First-principles data

Mg2V4O9 (C2/c)
functional: HSE
calculated E_gap: 1.10 eV

Li3YSb2 (P-3m1)
functional: r²SCAN
remark: without spin-orbit coupling
calculated E_gap: 0.07 eV

MoOF3 (Cmcm)
functional: HSE
calculated E_gap: 0.92 eV

Sr2HfO4 (P42/ncm)
functional: HSE
calculated E_gap: 5.42 eV

Sr3V2O8 (R-3m)
functional: HSE
calculated E_gap: 5.29 eV
experiment: band gap 3.75 eV (powder, UV-vis diffuse reflectance)

GeS (Cmc21)
functional: HSE
calculated E_gap: 1.54 eV
experiment: GeS (orthorhombic): band gap 1.6 eV (indirect)

Sr2ScTaO6 (P21/c)
functional: HSE
calculated E_gap: 5.12 eV

Ba3Zr2O7 (I4/mmm)
functional: B3LYP
calculated E_gap: 5.04 eV

β-TaON (P21/c)
functional: an optimally tuned hybrid with spin-orbit coupling
calculated E_gap: 2.99 eV
experiment: band gap 2.4 eV (powder, diffuse reflectance)

K3Nb(O2)4 (I-42m)
functional: HSE
calculated E_gap: 4.63 eV

MnCoAs (Pnma)
functional: r²SCAN
calculated E_gap: 0.00 eV

Y2Bi (P4/nmm)
functional: r²SCAN+rVV10
calculated E_gap: 0.00 eV

Sr2TiO(AsO4)2 (P21/c)
functional: HSE
calculated E_gap: 5.01 eV

Na3YSi6O15 (C2/m)
functional: r²SCAN
calculated E_gap: 5.39 eV

VO2(B)
functional: HSE
calculated E_gap: 0.83 eV
experiment: band gap 0.6 eV (give or take 0.1, in a phase that strain holds, at an unstated temperature, by infrared spectroscopy and ellipsometry, on a twinned crystal)

Ho3SnTe2 (C2/m)
functional: optB86b-vdW
remark: 4f levels left out
calculated E_gap: 0.00 eV